Compound; Space group; Case; experimental value; Theory; Calculated band gap [eV]
BNbSi₂; R3m; -; -; WC; 0.00
C₂GeTi₃; P6₃/mmc; under biaxial strain of -2.4% in the (0001) plane; unstrained C2GeTi3 (MAX phase, P63/mmc): band gap 0 eV (a metal, no gap); GGA-PBE; 0.00
HTaO3; R-3; -; HTaO3 (phase not stated): optical gap 4.7 eV (powder, described as N-doped, UV-vis diffuse reflectance); HSE06@PBE; 4.41
Ge7Si3; R3m; +3% biaxial strain in the (0001) plane; -; GGA-PBE; 0.00
Se₆TaTe₂W₃; Pmm2; -; -; GGA-PBE; 0.00
Ge₅Si₃; Pmm2; under biaxial strain of -1.5% in the (100) plane; -; HSE; 0.88
1T-PtS2; P-3m1; -; band gap 0.7 eV (powder, quoted from Hulliger); SCAN; 0.41
AlBi₂In₃Sb₂; Fmm2; uniaxial strain ∥ [010]: -2%; -; GGA-PBE; 0.00